- S (elemental sulfur) (Cmme): HSE06+D3 (remark: without LO-TO splitting) highest-frequency Γ mode without LO–TO splitting 774 cm^-1; vs experiment: S (orthorhombic S8, Fddd): highest zone-centre phonon = 470 cm⁻¹ (powder, Raman)
- Ti6Ga2C (P4/mmm): PET-MAD-S 1.6 (machine-learned potential) (remark: without LO-TO splitting) highest-frequency Γ mode without LO–TO splitting 716 cm^-1
- zinc-blende mercury(II) selenide (F-43m), -2% biaxial strain in the (111) plane: DFT (r2SCAN) (remark: without LO-TO splitting) highest-frequency Γ mode without LO–TO splitting 125 cm^-1; vs experiment: unstrained HgSe (F-43m): highest zone-centre phonon = 132 cm⁻¹ (far-infrared reflectivity)
- SrB2PtO6 (R-3), +2% biaxial strain in the (11-20) plane: DFT (PBEsol) (remark: without LO-TO splitting) highest-frequency Γ mode without LO–TO splitting 1257 cm^-1
- Au5Ag (P4/mmm), on the lattice of Au5Cu: MACE-MPA-0 (machine-learned potential) (remark: without LO-TO splitting) highest-frequency Γ mode without LO–TO splitting 168 cm^-1
- Mg3Cd2HgTe6 (P3m1): hybrid DFT (HSE06) (remark: without LO-TO splitting) highest-frequency Γ mode without LO–TO splitting 275 cm^-1
- VNO2F6 (Cmmm): optPBE-vdW (remark: without LO-TO splitting) highest-frequency Γ mode without LO–TO splitting 2415 cm^-1
- Mg2STe (P3m1), at 2 GPa: DFT (r2SCAN) (remark: without LO-TO splitting) highest-frequency Γ mode without LO–TO splitting 367 cm^-1
- PbO2 (plumbic oxide) (I4/m), -4.5% uniaxial strain along [110], other dimensions held: DFT (PBEsol) (remark: without LO-TO splitting) highest-frequency Γ mode without LO–TO splitting 641 cm^-1; vs experiment: unstrained PbO2 (P42/mnm): highest zone-centre phonon = 653 cm⁻¹ (Raman)
- wurtzite cadmium monosulfide: DFT (r2SCAN) (remark: without LO-TO splitting) highest-frequency Γ mode without LO–TO splitting 295 cm^-1; vs experiment: CdS (F-43m): highest zone-centre phonon = 246 cm⁻¹ (film, 4.1 nm, 100 K, in situ resonant Raman)
- MgAg2SiS4 (I-4): hybrid DFT (HSE06) (remark: without LO-TO splitting) highest-frequency Γ mode without LO–TO splitting 505 cm^-1
- Ag3Zn2Al (Cmmm): hybrid DFT (HSE06) (remark: without LO-TO splitting) highest-frequency Γ mode without LO–TO splitting 231 cm^-1
- W2RhC (P63/mmc): DFT (PBEsol) (remark: without LO-TO splitting) highest-frequency Γ mode without LO–TO splitting 709 cm^-1
- TaNb4Mo (Cmmm), -1% uniaxial strain along [100]: DFT (PBEsol) (remark: without LO-TO splitting) highest-frequency Γ mode without LO–TO splitting 239 cm^-1
- Zr3C2 (C2/m): DFT (PBEsol) (remark: without LO-TO splitting) highest-frequency Γ mode without LO–TO splitting 604 cm^-1
- CdPbP2 (I-42d): DFT (r2SCAN) (remark: without LO-TO splitting) highest-frequency Γ mode without LO–TO splitting 309 cm^-1
- wurtzite gallium monoarsenide (P63mc): DFT (r2SCAN) (remark: without LO-TO splitting) highest-frequency Γ mode without LO–TO splitting 266 cm^-1; vs experiment: GaAs (P63mc): highest zone-centre phonon = 267 cm⁻¹ (nanostructure, Raman scattering at room temperature)
- Ba4SiGeO8 (Pmn21), at 4 GPa: DFT (PBEsol) (remark: without LO-TO splitting) highest-frequency Γ mode without LO–TO splitting 910 cm^-1
- YGaCu2Te4 (P2/m): DFT (PBEsol) (remark: without LO-TO splitting) highest-frequency Γ mode without LO–TO splitting 191 cm^-1
- V2IrC (R3m): DFT (r2SCAN) (remark: without LO-TO splitting) highest-frequency Γ mode without LO–TO splitting 734 cm^-1
- Mg4La2AlInO2 (I4/mmm): MACE-MPA-0 (machine-learned potential) (remark: without LO-TO splitting) highest-frequency Γ mode without LO–TO splitting 331 cm^-1
- HfZr2TiO8 (Pm), +2% biaxial strain in the (001) plane: DFT (PBEsol) (remark: without LO-TO splitting) highest-frequency Γ mode without LO–TO splitting 948 cm^-1
- RbK2NaCl4 (P2/m): DFT (PBEsol) (remark: without LO-TO splitting) highest-frequency Γ mode without LO–TO splitting 173 cm^-1
- BaRhAsO6 (P312): DFT (r2SCAN) (remark: without LO-TO splitting) highest-frequency Γ mode without LO–TO splitting 699 cm^-1